First-principles data

Task: estimate the MS2 result for an isolated sheet of iron dichloride.
Answer: WF 5.56 eV

Q: What does PBE+U give for FeAgK$_2$F$_6$ (#225) ([111] axis strained uniaxially by +2%) (remark: not the ground state)?
A: The net magnetic moment μ is 0.50 Bohr magnetons per atom.

Q: What does DFT-LDA give for cubic sodium metatantalate (at 16 gigapascals)?
A: The lattice parameter a is 3.843 Å, the density ρ is 7.373 g/cc, the average nearest-neighbor distance ⟨d$_{NN}$⟩ is 2.080 Å, the shortest Ta nearest-neighbour distance is 1.921 Å, the first-shell Ta bond distance (max.) is 1.921 Å and the ΔV/V is -6.152 %.
When NaTaO3 (cubic perovskite type, Pm-3m) at ambient pressure is measured, a = 3.888 Å. When NaTaO3 (perovskite type, Pnma) at ambient pressure is measured, the density is 7.119 g/cm³ (X-ray cell volume).

Q: What does DFT (PBEsol) give for AgFeF4 (Cmmm)?
A: The maximum site-projected spin moment is 3.965 μ_B.

Task: estimate the r2SCAN meta-GGA result for In$_4$SeS$_3$ (#156).
Answer: m$_e$* 0.15 m_0

Task: estimate the DFT (PBEsol) result for tetragonal perovskite monostrontium ruthenate (#140) (-2% (001) biaxial strain).
Answer: cell volume per atom 11.6 Å³/atom
Experiment gives unstrained SrRuO3 (Pnma) a volume of 12.08 Å³/atom (diffraction).

Q: What does DFT (PBEsol) give for Al$_2$GaInO$_6$ (#8)?
A: The lattice parameter a is 12.34 Å, the b-axis lattice constant is 3.074 Å, the cell parameter along the c axis is 5.858 Å, the density ρ is 5.129 g/cc, the average nearest-neighbor distance ⟨d$_{NN}$⟩ is 1.851 Å and the cell angle beta (conventional cell) is 103.0 deg.

Q: What does PET-OMat-S (machine-learned potential) give for TaTi$_4$C$_5$ (#166)?
A: The formation energy from the elements is -0.85 eV/atom.

Q: What does PBE+D3(BJ) give for Al$_4$SbAs$_3$ (#25)?
A: The softest optical mode frequency at q = 0 (negative if unstable) is 66.54 1/cm.

Q: What does DFT (PBEsol) give for titanium(III) nitride (#194) (constrained to the ZrN lattice)?
A: The density of states N(E) averaged over approximately E$_F$ ± 0.2 eV is 0.481 states/eV per atom, the C$_{11}$ is 138.9 GPa, the C$_{12}$ is 142.3 GPa, the C$_{13}$ is -30.41 GPa, the C$_{33}$ is 342.6 GPa and the C$_{44}$ is -5.29 GPa.

Task: estimate the DFT-LDA result for an isolated sheet of tin(II) oxide.
Answer: direction-averaged hole mass m$_h$ (harmonic mean) 4.607 m_0

Q: What does MACE-MPA-0 (machine-learned potential) give for ZnCdMg$_2$O$_4$ (#123) ((110) in-plane biaxial strain of +2%, no out-of-plane cell relaxation)?
A: The softest optical mode frequency at q = 0 (negative if unstable) is 71.03 1/cm.

Task: estimate the DFT (PBEsol) result for an isolated sheet of SnSSe (remark: without LO-TO splitting).
Answer: highest optical phonon frequency at Γ 326 1/cm

Task: estimate the CHGNet 0.3.0 (machine-learned potential) result for TiNiNa$_2$O$_4$ (#10) ((100) in-plane biaxial strain of +1.5%, no out-of-plane cell relaxation).
Answer: strain energy 2.974 meV per atom and average in-plane stress (tensile positive) 2.847 GPa

Q: What does r2SCAN meta-GGA give for cubic lanthanum dihydride ([001] axis strained uniaxially by +1.5%)?
A: The softest optical mode frequency at q = 0 (negative if unstable) is 799.3 1/cm.

Q: What does PET-MAD-S 1.6+D3(BJ) (machine-learned potential) give for sinoite (disilicon dinitride oxide) ([100] axis strained uniaxially by -1%)?
A: The strain energy is 0.996 meV per atom and the uniaxial stress (+ tensile, − compressive) is -2.713 GPa.